Simulation summary

PBE0 run on orthorhombic Zn2GeO4 in Cmmm finished: volume = 10.4 Å³/atom [experiment: Zn2GeO4 (R-3): volume = 13.41 Å³/atom (diffraction)]
DFT-HSE06 run on YTaN2 in R-3m finished: volume = 12.0 Å³/atom